{"compound": "ScMgCu", "space_group": "P-62m", "method": "r²SCAN", "volume per atom [A^3/atom]": 18.6}
{"compound": "KNaAg2Se2", "space_group": "P-3m1", "method": "r2SCAN+rVV10", "volume per atom [A^3/atom]": 23.7}
{"compound": "orthorhombic thallium zinc ruthenium fluoride TlZnRuF6", "space_group": "Imma", "method": "r²SCAN", "volume per atom [A^3/atom]": 15.6}
{"compound": "monoclinic Sr2DySbO6", "space_group": "P21/c", "method": "r²SCAN", "volume per atom [A^3/atom]": 14.1}
{"compound": "orthorhombic Ba2AgGeSi2", "space_group": "Fmmm", "method": "r²SCAN", "volume per atom [A^3/atom]": 27.2}
{"compound": "Co3TeO6", "space_group": "C2/c", "method": "r2SCAN+U", "volume per atom [A^3/atom]": 11.3, "experiment": "volume = 11.28 Å³/atom (292 K, diffraction)"}
{"compound": "monoclinic sodium actinium iodide NaAcI4", "space_group": "C2/m", "method": "r2SCAN+rVV10", "volume per atom [A^3/atom]": 44.2}
{"compound": "monoclinic Li2BaGeSe2S2", "space_group": "C2", "method": "r²SCAN", "volume per atom [A^3/atom]": 24.3}
{"compound": "orthorhombic barium iridium silicide Ba2Ir4Si5", "space_group": "Cmcm", "method": "r²SCAN", "volume per atom [A^3/atom]": 19.0}
{"compound": "orthorhombic Ba2GaAsTe5", "space_group": "Pnma", "method": "r2SCAN+rVV10", "volume per atom [A^3/atom]": 34.9}
{"compound": "tetragonal potassium thallium neptunium fluoride KTl2NpF8", "space_group": "I-4m2", "method": "r²SCAN", "volume per atom [A^3/atom]": 18.3}
{"compound": "monoclinic intermetallic Ta5Nb4In2", "space_group": "C2/m", "method": "r²SCAN", "volume per atom [A^3/atom]": 18.6}